Calculated properties

Crystal & Symmetry & Method & V/N [Å³ per atom] & observed \\
\hline
MoCoGaC & P-6m2 & PET-OMat-S (machine-learned potential) & 12.0 & - \\
Cu2CdSnSe4 & Aem2 & DFT-r2SCAN & 24.8 & Cu2CdSnSe4 (I-42m): volume 24.26 Å³/atom (diffraction) \\
TaW2Mo5 & P42/mmc & EAM (force field) & 16.0 & - \\
MgHg3Te4 & Amm2 & DFT-r2SCAN & 35.1 & - \\